Calculated properties

1. rhombohedral Pt3S8 (space group R-3, #148): GFN1-xTB (tight binding) volume 17.9 Å³/atom
2. rhombohedral NaAg2BiCl6 (space group R3, #146): r2SCAN highest zone-centre vibration of the computed cell 251.8 cm⁻¹
3. orthorhombic Hf4Nb4InGa (space group Cmmm, #65): r2SCAN (remark: without LO-TO splitting) top optical phonon 224 cm-1
4. trigonal MgZnO2 (space group P3m1, #156), under uniaxial strain of +1.5% in the [0001] direction: mTASK computed band gap 3.50 eV; vs measured: MgZnO2 (alloy, P63mc): band gap 4.5 eV (film)
5. orthorhombic CuPSe (space group Pmn21, #31): r2SCAN+rVV10 energy of formation -0.04 eV/atom
6. wurtzite indium monophosphide (space group P63mc, #186): DD-PBE0 computed smallest direct gap 1.244 eV; vs measured: InP (P63mc): band gap 1.42 eV (nanostructure, 300 K, photoluminescence)
7. MgHgS2 (space group R-3m): r2SCAN hole mass (harmonic mean over directions) 1.052 m_e
8. Ti3Mo3Ge2Si (space group P-62m), +1% uniaxial strain along [0001]: PBEsol density of states within about 0.2 eV of the Fermi level 0.867 states/eV per atom, energy relative to the unstrained cell 0.996 meV/atom, uniaxial stress, positive in tension 2.012 GPa
9. tetragonal BaRuSb (space group P4/nmm, #129): MACE-MPA-0 (machine-learned potential) energy of formation -0.47 eV/atom
10. monoclinic CaCdSn3O8 (space group Cm, #8), lattice fixed to that of SrCaSn3O8: r2SCAN (remark: without LO-TO splitting) top optical phonon 602 cm-1
11. Ag2ZnHfTe4 (space group I-42m): PBEsol elastic constant C13 42.34 GPa, elastic constant C33 55.98 GPa, elastic constant C44 9.90 GPa, Poisson's ratio (Hill average) 0.414, longitudinal speed of sound in a polycrystal 3.047 km/s, transverse speed of sound in a polycrystal 1.168 km/s
12. Li4MgZn3As4 (space group P-43m): HSE06 computed band gap 1.77 eV
13. trigonal GaAl2As3 (space group P3m1, #156): HSE06 computed band gap 2.03 eV
14. tetragonal rubidium orthovanadate (Rb3VO4) (space group I-42m, #121), lattice fixed to that of K3VO4: r2SCAN (remark: without LO-TO splitting) top optical phonon 867 cm-1
15. trigonal Be3Cu5S6Se2 (space group P3m1, #156): r2SCAN energy of formation -0.57 eV/atom
16. hexagonal Ti3Ni2Au3 (space group P-62m, #189): EAM (force field) (remark: doubtful: it relaxed to a cell whose proportions differ from the given one's by over 8%; without LO-TO splitting) top optical phonon 277 cm-1